Benchmark for C4H14Cl2CoN2O6 (P21/c)

### Volume
| source | value | notes |
|---|---|---|
| PET-OMat-S (machine-learned potential) | 10.9 Å³/atom | calculated |
| DFT-r2SCAN | 10.07 Å³/atom | calculated |
| DFT-PBEsol | 9.931 Å³/atom | calculated |
| DFT-HSE06 | 10.95 Å³/atom | calculated |
| HISS | 10.76 Å³/atom | calculated |
| expt. | 9.65 Å³/atom | 293 K, diffraction |
| expt. | 10.00 Å³/atom | 120 K, diffraction |